Computed values

Calculations on bismuth oxytelluride in I4/mmm with PBEsol yield a volume of 20 Å³/atom.
Calculations on Hg2SSe in P3m1 (biaxial ε∥ = -2.4%, (0001) plane) with PBE yield a volume of 28 Å³/atom.
Calculations on Pb2CoReO6 in I4/m with SevenNet-0 (machine-learned potential) yield a volume of 13 Å³/atom.
With LDA, we obtain for fluorite-type nickel disilicide a volume of 13 Å³/atom. In experiments on NiSi2 (Fm-3m), the volume is 13.17 Å³/atom (diffraction).
With r2SCAN, we obtain for Sn3PbSeS3 in P4/mmm a volume of 26 Å³/atom.
With SevenNet-l3i5 (machine-learned potential), we obtain for CoNiSi4 in C2/m (-2.4% biaxial strain in the (001) plane) a volume of 13 Å³/atom.
With LDA, we obtain for TaIrCoAl in P4mm a volume of 13 Å³/atom.
Calculations on Ca5EuAg3Si5 in Cm with PBE+U yield a volume of 24 Å³/atom.
With r2SCAN, we obtain for Ti3MoIrCu5 in Amm2 (at p = 8 GPa) a volume of 13 Å³/atom.
With PBEsol, we obtain for SnGe3SSe3 in Pmm2 (at p = 8 GPa) a volume of 20 Å³/atom.
With r2SCAN+D3(BJ), we obtain for BiSbSeTe2 in C2/m a volume of 32 Å³/atom.
With PBEsol, we obtain for Al in Fm-3m a volume of 16 Å³/atom. As measured, it has a volume of 16.41 Å³/atom (diffraction).
Calculations on Hf2ZrTiO8 in P-4m2 (at p = 3 GPa) with PET-MAD-S 1.6 (machine-learned potential) yield a volume of 11 Å³/atom.
Calculations on nickel oxide in P4/nmm with rev-vdW-DF2 yield a volume of 10 Å³/atom. In the lab, NiO (Fm-3m) shows a volume of 9.08 Å³/atom (diffraction).
Calculations on PdAg2ZnAl4 in Amm2 (biaxial ε∥ = +1.6%, (010) plane) with PBEsol yield a volume of 16 Å³/atom.
With GFN1-xTB (tight binding), we obtain for Co3NiSi4 in R3 (biaxial ε∥ = -2%, (11-20) plane) a volume of 11 Å³/atom.
With r2SCAN, we obtain for Ni3Ag3Sn2 in P4mm (at p = 10 GPa) a volume of 15 Å³/atom.
With LDA, we obtain for CoNiSnSi in P4mm (-0.5% biaxial strain in the (001) plane) a volume of 13 Å³/atom.
With PBE, we obtain for CuScO2 in P4/mmm a volume of 11 Å³/atom. In experiments on CuScO2 (P63/mmc), the volume is 12.79 Å³/atom (300 K, diffraction).
Calculations on cadmium indium selenide in I-42m (biaxial ε∥ = -2.4%, (001) plane) with PBEsol yield a volume of 27 Å³/atom.
Calculations on ZrNb7N8 in Cmmm with WC yield a volume of 11 Å³/atom.
Calculations on PbBi in Pm-3m with PBEsol yield a volume of 30 Å³/atom.
Calculations on InGaNSb in P3m1 (at 1.5 GPa) with LDA yield a volume of 21 Å³/atom.
With PBE, we obtain for Cu2CoAg in Pmmm a volume of 13 Å³/atom.